We ran DFT (r2SCAN) on rhombohedral CdNaF3 (R3c, No. 161) and found that its shear modulus μ is 21 GPa and its E-modulus is 57 GPa.

We ran r2SCAN+U on monoclinic V4Co2O13 (C2/m, No. 12) and found that its E_f is -1.97 eV per atom.

When hexagonal HgLaF5 (P-6m2, No. 187) is calculated with DFT (r2SCAN), the volumetric mass density is 6.94 g/cm3, the decomposition energy ΔE_d (compound minus competing phases) is 137 meV atom⁻¹ and the E_coh per atom is 4.39 eV per atom.

We ran DFT (r2SCAN) on monoclinic YGd15O20Se4 (Pm, No. 6) and found that its volumetric mass density is 8.02 g/cm3, its decomposition energy ΔE_d (compound minus competing phases) is 30 meV atom⁻¹ and its E_coh per atom is 6.79 eV per atom.

We ran DFT-PBE on rhombohedral CrB3 (R-3m, No. 166) and found that its V/N is 7.5 Å³/atom.

When PrZn2 (Fd-3m) is calculated with DFT-PBE, the volumetric mass density is 7.18 g/cm3, the decomposition energy ΔE_d (compound minus competing phases) is 46 meV atom⁻¹ and the density of states at the Fermi energy is 0.48 per eV per atom.

We ran DFT (r2SCAN) on tetragonal K2CdN12 (I-42m, No. 121) and found that its E_f is 0.17 eV per atom.

We ran r2SCAN+rVV10 on tetragonal CuUPO (P4/nmm, No. 129) and found that its E_f is -1.87 eV per atom.

We ran an optimally tuned hybrid (PBE-based, with a spin-orbit correction) on orthorhombic CdSO4 (Cmcm, No. 63) and found that its calculated direct–fundamental bandgap difference (optimally tuned hybrid functional) is 0.42 eV.

We ran r2SCAN+rVV10 on Pb2CuTeO6 (I4/m) and found that its net magnetization is 0.00 μB per atom.

When cubic Hg3Nd (Pm-3m, No. 221) is calculated with DFT-PBE, the E_f is -0.37 eV per atom.

When orthorhombic BeZn2Cs2Se4 (Ibam, No. 72) is calculated with r2SCAN+rVV10, the E_f is -1.11 eV per atom.

We ran DFT (r2SCAN) on Ti4Fe5Sb4 (P-43m) and found that its E_f is -0.28 eV per atom.

When cubic Ag3NaF4 (Pm-3m, No. 221) is calculated with hybrid DFT (HSE06), the calculated E_gap is 1.81 eV.

We ran r2SCAN+U on rhombohedral Fe6Li7O12F (R-3, No. 148) and found that its calculated E_gap is 2.49 eV.

When tetragonal NiMg3O4 (I4/mmm, No. 139) is calculated with r2SCAN+U+rVV10, the maximum local magnetic moment is 1.66 μ_B, the volume magnetization μ_0M is 0.00 T and the ferromagnetic stabilization energy relative to the lowest competing magnetic order is -95 meV per magnetic atom.

We ran r2SCAN+rVV10 on CsAg2I2Cl (P4/mmm) and found that its E_f is -0.86 eV per atom.

When monoclinic GaPO4 (Cc, No. 9) is calculated with r2SCAN0, the calculated E_gap is 8.05 eV. In the lab, GaPO4 (P3121) shows a band gap of 7.1 eV.

We ran DFT-PBE on tetragonal Ni2CaSi2 (I4/mmm, No. 139) and found that its calculated E_gap is 0.00 eV.

When orthorhombic TeO3 (Pnma, No. 62) is calculated with hybrid DFT (HSE06), the calculated E_gap is 2.86 eV. In experiments on TeO3 (VF3-type rhombohedral (phase I, beta-TeO3), R-3c), the band gap is 3.25 eV (powder).

We ran DFT-PBE on rhombohedral AlGdO3 (R-3c, No. 167) and found that its volumetric mass density is 7.30 g/cm3, its decomposition energy ΔE_d (compound minus competing phases) is 22 meV atom⁻¹ and its E_coh per atom is 6.53 eV per atom. Experiment gives AlGdO3 (perovskite, Pnma) a density of 7.4 g/cm³ (theoretical full density).

We ran r2SCAN+U on cubic MnAg3O4 (P-43n, No. 218) and found that its E_f is -0.70 eV per atom.

When monoclinic ZrSm2N3 (C2/m, No. 12) is calculated with DFT-PBE, the V/N is 14.6 Å³/atom.

When triclinic Hf5Sc2O13 (P1, No. 1) is calculated with DFT (r2SCAN), the high-frequency dielectric constant is 4.61, the min ω_opt(Γ) is 94 1/cm and the highest Γ-point phonon frequency including LO–TO splitting is 753 1/cm.

When rhombohedral CuSr2O2Br (R-3m, No. 166) is calculated with DD-r2SCANH with spin-orbit coupling, the calculated E_gap is 5.23 eV.

When Na2Pb6Te7 (Fm-3m) is calculated with r2SCAN+rVV10, the V/N is 34.6 Å³/atom.

When NiBeP (Pnma) is calculated with DFT-PBE, the net magnetization is 0.00 μB per atom.

We ran DFT (r2SCAN) on cubic Pd3MnH (Pm-3m, No. 221) and found that its V/N is 12.4 Å³/atom.

We ran HSEsol on K2PdSe2 (Immm) and found that its net magnetization is 0.00 μB per atom.

We ran HSEsol on vacancy-ordered double perovskite PtCs2I6 and found that its V/N is 40.6 Å³/atom. Measurements on it find a volume of 38.59 Å³/atom (diffraction).

When cubic ZrMnSr2O6 (Fm-3m, No. 225) is calculated with r2SCAN+U, the V/N is 12.4 Å³/atom.

We ran DFT (r2SCAN) on triclinic Os3CoLaB4 (P-1, No. 2) and found that its V/N is 12.4 Å³/atom.